DFT results

Calculations on KCu3S2 (P-3m1) with PBEsol yield a volume of 23 Å³/atom. When KCu3S2 (C2/m) is measured, the volume is 18.23 Å³/atom (diffraction).